First-principles data

| Crystal | Space group | System | Theory | Result | observed |
|---|---|---|---|---|---|
| CaAs2O6 | P-31m, #162 | temperature: 300 | Boltzmann equation in r²SCAN | mean lattice thermal conductivity at 300 K by the Boltzmann equation in r2SCAN 17.08 W/(m K); lattice thermal conductivity in its worst direction at 300 K by the Boltzmann equation in r2SCAN 7.79 W/(m K); ratio of the best direction's lattice thermal conductivity to the worst's at 300 K by the Boltzmann equation in r2SCAN 2.79; mean width of the phonons, as a share of their frequency, at 300 K by the Boltzmann equation in r2SCAN 0.85 %; share of the lattice thermal conductivity that is tunnelling between modes at 300 K by the Boltzmann equation in r2SCAN 1.91 % | - |
| AgHg2AlTe4 | Pc, #7 | temperature: 300 | Boltzmann equation in r²SCAN+rVV10 | mean lattice thermal conductivity at 300 K by the Boltzmann equation in r2SCAN 0.38 W/(m K); lattice thermal conductivity in its worst direction at 300 K by the Boltzmann equation in r2SCAN 0.32 W/(m K); ratio of the best direction's lattice thermal conductivity to the worst's at 300 K by the Boltzmann equation in r2SCAN 1.34; mean width of the phonons, as a share of their frequency, at 300 K by the Boltzmann equation in r2SCAN 7.53 %; share of the lattice thermal conductivity that is tunnelling between modes at 300 K by the Boltzmann equation in r2SCAN 26.26 % | - |
| TlBiHf2(BO3)4 | R-3, #148 | temperature: 300 | Boltzmann equation in r²SCAN | mean lattice thermal conductivity at 300 K by the Boltzmann equation in r2SCAN 1.61 W/(m K); lattice thermal conductivity in its worst direction at 300 K by the Boltzmann equation in r2SCAN 0.64 W/(m K); ratio of the best direction's lattice thermal conductivity to the worst's at 300 K by the Boltzmann equation in r2SCAN 3.30; mean width of the phonons, as a share of their frequency, in r2SCAN at 300 K 3.6 %; share of the lattice thermal conductivity that is tunnelling between modes at 300 K by the Boltzmann equation in r2SCAN 19.39 % | - |
| Na3Co3Ge4O14 | Cm | temperature: 300 | Boltzmann equation in r²SCAN | mean lattice thermal conductivity at 300 K by the Boltzmann equation in r2SCAN 8.63 W/(m K); lattice thermal conductivity in r2SCAN at 300 K in the worst direction 1.76 W/(m K); ratio of the lattice thermal conductivity in r2SCAN at 300 K in the best direction to that in the worst 7.3; mean width of the phonons, as a share of their frequency, in r2SCAN at 300 K 1.3 %; share of the lattice thermal conductivity that is tunnelling between modes at 300 K by the Boltzmann equation in r2SCAN 9.58 % | - |
| HgCd3Sb3As2P3 | P1, #1 | - | Boltzmann equation in r²SCAN | mean lattice thermal conductivity at 300 K by the Boltzmann equation in r2SCAN 1.04 W/(m K); lattice thermal conductivity in its worst direction at 300 K by the Boltzmann equation in r2SCAN 0.79 W/(m K); ratio of the best direction's lattice thermal conductivity to the worst's at 300 K by the Boltzmann equation in r2SCAN 1.71; mean width of the phonons, as a share of their frequency, at 300 K by the Boltzmann equation in r2SCAN 2.49 %; share of the lattice thermal conductivity that is tunnelling between modes at 300 K by the Boltzmann equation in r2SCAN 9.61 % | - |
| Be2GeO4 | I-42d, #122 | temperature: 300 | Boltzmann equation in r²SCAN | mean lattice thermal conductivity at 300 K by the Boltzmann equation in r2SCAN 50.60 W/(m K); lattice thermal conductivity in its worst direction at 300 K by the Boltzmann equation in r2SCAN 49.74 W/(m K); ratio of the best direction's lattice thermal conductivity to the worst's at 300 K by the Boltzmann equation in r2SCAN 1.03; mean width of the phonons, as a share of their frequency, at 300 K by the Boltzmann equation in r2SCAN 0.39 %; share of the lattice thermal conductivity that is tunnelling between modes at 300 K by the Boltzmann equation in r2SCAN 0.88 % | - |
| LiBe2AlS4 | I-4 | temperature: 300, grain: 20 | Boltzmann equation in r²SCAN | mean lattice thermal conductivity at 300 K by the Boltzmann equation in r2SCAN 37.97 W/(m K); lattice thermal conductivity in its worst direction at 300 K by the Boltzmann equation in r2SCAN 35.27 W/(m K); ratio of the best direction's lattice thermal conductivity to the worst's at 300 K by the Boltzmann equation in r2SCAN 1.11; mean width of the phonons, as a share of their frequency, at 300 K by the Boltzmann equation in r2SCAN 0.54 %; share of the lattice thermal conductivity that is tunnelling between modes at 300 K by the Boltzmann equation in r2SCAN 0.28 %; mean lattice thermal conductivity in r2SCAN at 300 K in grains of 20 nm 7.1 W/(m K) | - |
| ZrW2O8 (zirconium tungstate) | C2/c, #15 | temperature: 300 | Boltzmann equation in r²SCAN+rVV10 | mean lattice thermal conductivity at 300 K by the Boltzmann equation in r2SCAN 6.60 W/(m K); lattice thermal conductivity in r2SCAN with dispersion forces at 300 K in the worst direction 2.12 W/(m K); ratio of the best direction's lattice thermal conductivity to the worst's at 300 K by the Boltzmann equation in r2SCAN 4.84; mean width of the phonons, as a share of their frequency, in r2SCAN with dispersion forces at 300 K 1.6 %; share of the lattice thermal conductivity that is tunnelling between modes at 300 K by the Boltzmann equation in r2SCAN 5.00 % | ZrW2O8 (P213): thermal conductivity 0.8 W/(m K) (298 K) |
| ZrBr2 | P63/mmc | temperature: 300 | Boltzmann equation in r²SCAN+D4 | mean lattice thermal conductivity at 300 K by the Boltzmann equation in r2SCAN 14.50 W/(m K); lattice thermal conductivity in its worst direction at 300 K by the Boltzmann equation in r2SCAN 0.95 W/(m K); ratio of the best direction's lattice thermal conductivity to the worst's at 300 K by the Boltzmann equation in r2SCAN 22.46; mean width of the phonons, as a share of their frequency, at 300 K by the Boltzmann equation in r2SCAN 0.55 %; share of the lattice thermal conductivity that is tunnelling between modes at 300 K by the Boltzmann equation in r2SCAN 0.16 % | - |
| Hg2CdZnSe4 | I-42m, #121 | temperature: 300 | Boltzmann equation in r²SCAN+rVV10 | mean lattice thermal conductivity at 300 K by the Boltzmann equation in r2SCAN 0.71 W/(m K); lattice thermal conductivity in its worst direction at 300 K by the Boltzmann equation in r2SCAN 0.48 W/(m K); ratio of the best direction's lattice thermal conductivity to the worst's at 300 K by the Boltzmann equation in r2SCAN 1.72; mean width of the phonons, as a share of their frequency, at 300 K by the Boltzmann equation in r2SCAN 5.65 %; share of the lattice thermal conductivity that is tunnelling between modes at 300 K by the Boltzmann equation in r2SCAN 15.49 % | - |
| Pb2SnGeTe4 | Cm, #8 | temperature: 300 | Boltzmann equation in r²SCAN | mean lattice thermal conductivity at 300 K by the Boltzmann equation in r2SCAN 0.70 W/(m K); lattice thermal conductivity in its worst direction at 300 K by the Boltzmann equation in r2SCAN 0.50 W/(m K); ratio of the best direction's lattice thermal conductivity to the worst's at 300 K by the Boltzmann equation in r2SCAN 1.73; mean width of the phonons, as a share of their frequency, at 300 K by the Boltzmann equation in r2SCAN 5.26 %; share of the lattice thermal conductivity that is tunnelling between modes at 300 K by the Boltzmann equation in r2SCAN 27.14 % | - |
| AgAuGaAlTe4 | I-4, #82 | temperature: 300 | Boltzmann equation in r²SCAN+rVV10 | mean lattice thermal conductivity at 300 K by the Boltzmann equation in r2SCAN 0.46 W/(m K); lattice thermal conductivity in its worst direction at 300 K by the Boltzmann equation in r2SCAN 0.40 W/(m K); ratio of the best direction's lattice thermal conductivity to the worst's at 300 K by the Boltzmann equation in r2SCAN 1.23; mean width of the phonons, as a share of their frequency, at 300 K by the Boltzmann equation in r2SCAN 7.48 %; share of the lattice thermal conductivity that is tunnelling between modes at 300 K by the Boltzmann equation in r2SCAN 23.72 % | - |
| BeO (beryllium oxide) | F-43m, #216 | temperature: 300, grain: 2 | Boltzmann equation in r²SCAN | mean lattice thermal conductivity at 300 K by the Boltzmann equation in r2SCAN 459.05 W/(m K); lattice thermal conductivity in its worst direction at 300 K by the Boltzmann equation in r2SCAN 459.05 W/(m K); ratio of the best direction's lattice thermal conductivity to the worst's at 300 K by the Boltzmann equation in r2SCAN 1.00; mean width of the phonons, as a share of their frequency, at 300 K by the Boltzmann equation in r2SCAN 0.16 %; share of the lattice thermal conductivity that is tunnelling between modes at 300 K by the Boltzmann equation in r2SCAN 0.24 %; mean lattice thermal conductivity in grains of 2 nm at 300 K by the Boltzmann equation in r2SCAN 8.41 W/(m K) | BeO (alpha, P63mc): thermal conductivity 2.72 W/(cm K) (300 K) |
| Al2PON3 | P21/m, #11 | temperature: 300, grain: 20 | Boltzmann equation in r²SCAN | mean lattice thermal conductivity at 300 K by the Boltzmann equation in r2SCAN 80.39 W/(m K); lattice thermal conductivity in its worst direction at 300 K by the Boltzmann equation in r2SCAN 47.69 W/(m K); ratio of the best direction's lattice thermal conductivity to the worst's at 300 K by the Boltzmann equation in r2SCAN 2.79; mean width of the phonons, as a share of their frequency, at 300 K by the Boltzmann equation in r2SCAN 0.39 %; share of the lattice thermal conductivity that is tunnelling between modes at 300 K by the Boltzmann equation in r2SCAN 0.33 %; mean lattice thermal conductivity in r2SCAN at 300 K in grains of 20 nm 16.8 W/(m K) | - |
| CdAs2 (cadmium diarsenide) | I4122, #98 | temperature: 300 | Boltzmann equation in r²SCAN | mean lattice thermal conductivity at 300 K by the Boltzmann equation in r2SCAN 3.41 W/(m K); lattice thermal conductivity in r2SCAN at 300 K in the worst direction 2.63 W/(m K); ratio of the lattice thermal conductivity in r2SCAN at 300 K in the best direction to that in the worst 1.9; mean width of the phonons, as a share of their frequency, in r2SCAN at 300 K 2.0 %; share of the lattice thermal conductivity that is tunnelling between modes at 300 K by the Boltzmann equation in r2SCAN 2.63 % | - |
| CsKLiBiO3 | P21/m | temperature: 300 | Boltzmann equation in r²SCAN | mean lattice thermal conductivity at 300 K by the Boltzmann equation in r2SCAN 1.11 W/(m K); lattice thermal conductivity in its worst direction at 300 K by the Boltzmann equation in r2SCAN 0.83 W/(m K); ratio of the best direction's lattice thermal conductivity to the worst's at 300 K by the Boltzmann equation in r2SCAN 1.73; mean width of the phonons, as a share of their frequency, at 300 K by the Boltzmann equation in r2SCAN 4.80 %; share of the lattice thermal conductivity that is tunnelling between modes at 300 K by the Boltzmann equation in r2SCAN 15.00 % | - |
| Ag2GaAlTe4 | I-42m, #121 | temperature: 300 | Boltzmann equation in r²SCAN+rVV10 | mean lattice thermal conductivity at 300 K by the Boltzmann equation in r2SCAN 1.81 W/(m K); lattice thermal conductivity in its worst direction at 300 K by the Boltzmann equation in r2SCAN 1.19 W/(m K); ratio of the best direction's lattice thermal conductivity to the worst's at 300 K by the Boltzmann equation in r2SCAN 1.78; mean width of the phonons, as a share of their frequency, at 300 K by the Boltzmann equation in r2SCAN 3.58 %; share of the lattice thermal conductivity that is tunnelling between modes at 300 K by the Boltzmann equation in r2SCAN 5.80 % | - |
| RbHg3Cd3GeAs3S12 | R3, #146 | temperature: 300 | Boltzmann equation in r²SCAN+rVV10 | mean lattice thermal conductivity at 300 K by the Boltzmann equation in r2SCAN 0.37 W/(m K); lattice thermal conductivity in its worst direction at 300 K by the Boltzmann equation in r2SCAN 0.34 W/(m K); ratio of the best direction's lattice thermal conductivity to the worst's at 300 K by the Boltzmann equation in r2SCAN 1.23; mean width of the phonons, as a share of their frequency, in r2SCAN with dispersion forces at 300 K 6.0 %; share of the lattice thermal conductivity that is tunnelling between modes in r2SCAN with dispersion forces at 300 K 42 % | - |
| CuZn2ScO4 | P-3m1, #164 | temperature: 300 | Boltzmann equation in r²SCAN | mean lattice thermal conductivity at 300 K by the Boltzmann equation in r2SCAN 17.56 W/(m K); lattice thermal conductivity in r2SCAN at 300 K in the worst direction 13.1 W/(m K); ratio of the lattice thermal conductivity in r2SCAN at 300 K in the best direction to that in the worst 1.5; mean width of the phonons, as a share of their frequency, in r2SCAN at 300 K 1.1 %; share of the lattice thermal conductivity that is tunnelling between modes at 300 K by the Boltzmann equation in r2SCAN 1.40 % | - |
| spinel ZnGa2O4 | Fd-3m | temperature: 300 | Boltzmann equation in r²SCAN | mean lattice thermal conductivity at 300 K by the Boltzmann equation in r2SCAN 23.68 W/(m K); lattice thermal conductivity in r2SCAN at 300 K in the worst direction 23.7 W/(m K); ratio of the best direction's lattice thermal conductivity to the worst's at 300 K by the Boltzmann equation in r2SCAN 1.00; mean width of the phonons, as a share of their frequency, at 300 K by the Boltzmann equation in r2SCAN 1.54 %; share of the lattice thermal conductivity that is tunnelling between modes at 300 K by the Boltzmann equation in r2SCAN 3.32 % | thermal conductivity 22.1 W/(m K) (single crystal, 295 K, laser flash diffusivity) |
| CuZn2Au3Si2Te8 | P-4 | temperature: 300 | Boltzmann equation in r²SCAN | mean lattice thermal conductivity at 300 K by the Boltzmann equation in r2SCAN 0.35 W/(m K); lattice thermal conductivity in its worst direction at 300 K by the Boltzmann equation in r2SCAN 0.32 W/(m K); ratio of the best direction's lattice thermal conductivity to the worst's at 300 K by the Boltzmann equation in r2SCAN 1.12; mean width of the phonons, as a share of their frequency, at 300 K by the Boltzmann equation in r2SCAN 7.55 % | - |
| wurtzite magnesium sulfide | - | temperature: 300, grain: 20 | Boltzmann equation in r²SCAN+rVV10 | mean lattice thermal conductivity at 300 K by the Boltzmann equation in r2SCAN 38.52 W/(m K); lattice thermal conductivity in its worst direction at 300 K by the Boltzmann equation in r2SCAN 37.75 W/(m K); ratio of the best direction's lattice thermal conductivity to the worst's at 300 K by the Boltzmann equation in r2SCAN 1.06; mean width of the phonons, as a share of their frequency, at 300 K by the Boltzmann equation in r2SCAN 0.67 %; share of the lattice thermal conductivity that is tunnelling between modes at 300 K by the Boltzmann equation in r2SCAN 0.20 %; mean lattice thermal conductivity in r2SCAN with dispersion forces at 300 K in grains of 20 nm 9.4 W/(m K) | - |
| AlC2P | Pmc21, #26 | temperature: 300, grain: 20 | Boltzmann equation in r²SCAN | mean lattice thermal conductivity at 300 K by the Boltzmann equation in r2SCAN 265.75 W/(m K); lattice thermal conductivity in its worst direction at 300 K by the Boltzmann equation in r2SCAN 229.31 W/(m K); ratio of the best direction's lattice thermal conductivity to the worst's at 300 K by the Boltzmann equation in r2SCAN 1.36; mean width of the phonons, as a share of their frequency, at 300 K by the Boltzmann equation in r2SCAN 0.20 %; share of the lattice thermal conductivity that is tunnelling between modes at 300 K by the Boltzmann equation in r2SCAN 0.00 %; mean lattice thermal conductivity in r2SCAN at 300 K in grains of 20 nm 24.4 W/(m K) | - |
| GaAlN2 | R3m, #160 | temperature: 300, grain: 20 | Boltzmann equation in r²SCAN | mean lattice thermal conductivity at 300 K by the Boltzmann equation in r2SCAN 152.11 W/(m K); lattice thermal conductivity in its worst direction at 300 K by the Boltzmann equation in r2SCAN 117.09 W/(m K); ratio of the best direction's lattice thermal conductivity to the worst's at 300 K by the Boltzmann equation in r2SCAN 1.45; mean width of the phonons, as a share of their frequency, at 300 K by the Boltzmann equation in r2SCAN 0.31 %; share of the lattice thermal conductivity that is tunnelling between modes at 300 K by the Boltzmann equation in r2SCAN 0.31 %; mean lattice thermal conductivity in r2SCAN at 300 K in grains of 20 nm 20.0 W/(m K) | - |